Computed values

monoclinic CoFe2Hf3Pt6 in C2/m, No. 12
functional: r2SCAN+rVV10
remark: doubtful: it includes the strain energy of another functional's geometry
formation energy: -0.82 eV/atom

orthorhombic Pd5Zn in Cmmm, No. 65
functional: PET-OMat-S (machine-learned potential)
remark: without LO-TO splitting
highest zone-center phonon frequency: 205 cm-1

cubic CaCl6Cs2Sr in Fm-3m, No. 225
functional: r2SCAN meta-GGA
formation energy: -2.61 eV/atom

4H-elemental silver, -1% (0001) biaxial strain
functional: DFT-LDA
lowest optical phonon at the zone centre (negative if imaginary): 52.77 cm⁻¹

NbZrGe2As2 in P4mm
functional: DFT (PBEsol)
lowest optical phonon at the zone centre (negative if imaginary): 103.7 cm⁻¹

In3Ga2P4As in Imm2, -0.5% biaxial strain in the (001) plane
functional: DFT (PBEsol)
energy relative to the unstrained cell: 0.376 meV/atom
mean in-plane stress, positive in tension: -0.512 GPa

Ba2InO4 in I4/mmm
functional: AM05
formation energy: -2.20 eV/atom

rhombohedral CsO2Tl in R-3m, No. 166
functional: HSE06 hybrid DFT
calculated band gap: 2.09 eV

LaAl2Si2 in P-3m1
functional: DFT (PBEsol)
bulk modulus: 79 GPa

monoclinic HgO6RuSr2 in C2/m, No. 12
functional: DFT (PBEsol)
volume: 13.7 Å³/atom

cubic LiPdSnY in F-43m, No. 216
functional: GW (G₀W₀@r2SCAN)
calculated band gap: 0.67 eV

Ag2O in Fm-3m
functional: MACE-MPA-0 (machine-learned potential)
remark: without LO-TO splitting
highest zone-center phonon frequency: 115 cm-1
expt.: Ag2O (Pn-3m): highest zone-centre phonon = 540 cm⁻¹ (powder, 300 K, far-infrared absorption)

trigonal InNaS2 in P-3m1, No. 164
functional: vdW-DF-C09
remark: without LO-TO splitting
highest zone-center phonon frequency: 282 cm-1
expt.: InNaS2 (rhombohedral layered, R-3m): highest zone-centre phonon = 293 cm⁻¹ (film, 300 K, Raman)

SiSe2 in I-42d, +2.4% biaxial strain in the (001) plane
functional: HSE06 hybrid DFT
calculated band gap: 3.48 eV
expt.: unstrained SiSe2 (phase not stated): band gap = 2.4 eV

VNb in P4/nmm
functional: revTPSS
volume: 15.4 Å³/atom

orthorhombic GaLuTe3 in Cmc21, No. 36
functional: DD-RSH-CAM
calculated band gap: 1.33 eV